Calculated properties

ScAl3Ga2N6 (P3m1, no. 156) by MACE-MPA-0+D3(BJ) (machine-learned potential) => elastic constant C44 49.79 GPa, Poisson's ratio (Hill average) 0.308, longitudinal speed of sound in a polycrystal 8.018 km/s, transverse speed of sound in a polycrystal 4.225 km/s, elastic Debye temperature 625.5 K
Ga2AlIn2As5 (R3m, no. 160) by DFT (PBEsol) => elastic constant C44 29.45 GPa, Poisson's ratio (Hill average) 0.274, Vickers hardness (empirical estimate) 5.042 GPa, longitudinal speed of sound in a polycrystal 4.564 km/s, transverse speed of sound in a polycrystal 2.547 km/s, elastic Debye temperature 289.2 K
MnCuGa (P63/mmc, no. 194) by SevenNet-l3i5 (machine-learned potential) => elastic constant C44 33.49 GPa, Poisson's ratio (Hill average) 0.291, longitudinal speed of sound in a polycrystal 4.155 km/s, transverse speed of sound in a polycrystal 2.256 km/s, elastic Debye temperature 312.8 K
ZrSiO4 (I41/amd) by DFT (r2SCAN) => elastic constant C44 110.3 GPa, Poisson's ratio (Hill average) 0.296, longitudinal speed of sound in a polycrystal 8.947 km/s, transverse speed of sound in a polycrystal 4.815 km/s, elastic Debye temperature 720.5 K [measured: C44 113.6 GPa (ultrasonic pulse superposition and phase comparison), Poisson's ratio 0.25 (zircon, 298 K), longitudinal speed of sound 8.935 km/s (zircon, single crystal, 298 K, Hill average from single-crystal elastic constants, ultrasonic pulse), transverse speed of sound 4.828 km/s (zircon, single crystal, 298 K, Hill average from single-crystal elastic constants, ultrasonic pulse), Debye temperature 718 K (single crystal, from elastic constants, mean sound speed from measured single-crystal elastic constants)]
AgCuTl2Te4 (I-4, no. 82) by PET-MAD-S 1.6 (machine-learned potential) => elastic constant C44 20.99 GPa, Poisson's ratio (Hill average) 0.355, longitudinal speed of sound in a polycrystal 2.996 km/s, transverse speed of sound in a polycrystal 1.419 km/s, elastic Debye temperature 147.9 K
InGa4P5 (R3m, no. 160) by GFN1-xTB (tight binding) => elastic constant C44 32.90 GPa, Poisson's ratio (Hill average) 0.277, Vickers hardness (empirical estimate) 5.603 GPa, longitudinal speed of sound in a polycrystal 5.508 km/s, transverse speed of sound in a polycrystal 3.060 km/s, elastic Debye temperature 356.9 K
CaSeO4 (I41/a) by PET-OMAD-S (machine-learned potential) => elastic constant C44 39.07 GPa, highest zone-centre vibration of the computed cell 838.4 cm⁻¹, Poisson's ratio (Hill average) 0.281, longitudinal speed of sound in a polycrystal 5.820 km/s, transverse speed of sound in a polycrystal 3.213 km/s, elastic Debye temperature 462.0 K
B5N4Sb (I-4, no. 82) by PET-MAD-S 1.6+D3(BJ) (machine-learned potential) => elastic constant C44 216.5 GPa, Poisson's ratio (Hill average) 0.177, Vickers hardness (empirical estimate) 25.02 GPa, longitudinal speed of sound in a polycrystal 9.374 km/s, transverse speed of sound in a polycrystal 5.874 km/s, elastic Debye temperature 962.3 K
ScInN2 (I41/amd, no. 141) by PET-MAD-S 1.6 (machine-learned potential) => elastic constant C44 143.0 GPa, Poisson's ratio (Hill average) 0.246, longitudinal speed of sound in a polycrystal 7.356 km/s, transverse speed of sound in a polycrystal 4.271 km/s, elastic Debye temperature 617.3 K
NbVRuC (P-6m2, no. 187) by PET-OMAD-S (machine-learned potential) => elastic constant C44 44.20 GPa, Poisson's ratio (Hill average) 0.350, longitudinal speed of sound in a polycrystal 6.457 km/s, transverse speed of sound in a polycrystal 3.100 km/s, elastic Debye temperature 449.3 K
HgGaSbTe (R3m, no. 160) by DFT (PBEsol) => elastic constant C44 19.26 GPa, Poisson's ratio (Hill average) 0.301, longitudinal speed of sound in a polycrystal 3.278 km/s, transverse speed of sound in a polycrystal 1.749 km/s, elastic Debye temperature 184.6 K
Sc3RuAg2 (P4/mmm, no. 123) by PET-OMat-S (machine-learned potential) => elastic constant C44 43.55 GPa, Poisson's ratio (Hill average) 0.316, longitudinal speed of sound in a polycrystal 4.674 km/s, transverse speed of sound in a polycrystal 2.424 km/s, elastic Debye temperature 302.6 K
Ca2Pd3Sb (R-3m, no. 166) by MACE-MPA-0 (machine-learned potential) => elastic constant C44 22.81 GPa, Poisson's ratio (Hill average) 0.312, longitudinal speed of sound in a polycrystal 4.019 km/s, transverse speed of sound in a polycrystal 2.102 km/s, elastic Debye temperature 255.7 K
Ta8Cd (I4/mmm, no. 139) by PET-OMat-S (machine-learned potential) => elastic constant C44 81.03 GPa, Poisson's ratio (Hill average) 0.361
Ta4Au (I4/m, no. 87) by EAM (force field) (remark: doubtful: it relaxed to a cell whose proportions differ from the given one's by over 8%) => elastic constant C44 71.84 GPa, Poisson's ratio (Hill average) 0.347, longitudinal speed of sound in a polycrystal 3.803 km/s, transverse speed of sound in a polycrystal 1.841 km/s, elastic Debye temperature 233.6 K
RbAgCdTe2 (I-4m2, no. 119) by PET-MAD-S 1.6+D3(BJ) (machine-learned potential) => elastic constant C44 7.68 GPa, Poisson's ratio (Hill average) 0.333, longitudinal speed of sound in a polycrystal 2.497 km/s, transverse speed of sound in a polycrystal 1.250 km/s, elastic Debye temperature 132.4 K
Cs2TeCl4Br2 (I4/mmm) by PET-OMat-S (machine-learned potential) => elastic constant C44 5.59 GPa, Poisson's ratio (Hill average) 0.245, longitudinal speed of sound in a polycrystal 2.031 km/s, transverse speed of sound in a polycrystal 1.180 km/s, elastic Debye temperature 116.7 K
AgTl4AlSe8 (P-42m, no. 111) by DFT (PBEsol) => elastic constant C44 16.43 GPa, Poisson's ratio (Hill average) 0.298, longitudinal speed of sound in a polycrystal 2.548 km/s, transverse speed of sound in a polycrystal 1.368 km/s, elastic Debye temperature 149.4 K
SrLu2S2H4 (I4/mmm, no. 139) by SOGGA => elastic constant C44 60.09 GPa, Poisson's ratio (Hill average) 0.202, longitudinal speed of sound in a polycrystal 4.871 km/s, transverse speed of sound in a polycrystal 2.978 km/s, elastic Debye temperature 406.5 K
YIr2Zn (R3m, no. 160) by PET-OMat-S (machine-learned potential) => elastic constant C44 35.28 GPa, Poisson's ratio (Hill average) 0.337, longitudinal speed of sound in a polycrystal 3.910 km/s, transverse speed of sound in a polycrystal 1.939 km/s, elastic Debye temperature 242.1 K
In2S2Se (R-3m, no. 166) by PET-OMat-S+D3(BJ) (machine-learned potential) => elastic constant C44 14.74 GPa, Poisson's ratio (Hill average) 0.256
Y2PtAu (Fm-3m, no. 225) by DFT (r2SCAN) => elastic constant C44 33.74 GPa, Poisson's ratio (Hill average) 0.355, longitudinal speed of sound in a polycrystal 3.786 km/s, transverse speed of sound in a polycrystal 1.795 km/s, elastic Debye temperature 214.4 K
Sc3Rh2Pt (P4/mmm, no. 123) by PET-MAD-S 1.6 (machine-learned potential) => elastic constant C44 58.22 GPa, Poisson's ratio (Hill average) 0.334, longitudinal speed of sound in a polycrystal 4.732 km/s, transverse speed of sound in a polycrystal 2.362 km/s, elastic Debye temperature 307.6 K
Zr2AgAl3 (R-3m, no. 166) by PET-OMat-S (machine-learned potential) => elastic constant C44 73.52 GPa, Poisson's ratio (Hill average) 0.217, longitudinal speed of sound in a polycrystal 6.117 km/s, transverse speed of sound in a polycrystal 3.675 km/s, elastic Debye temperature 461.6 K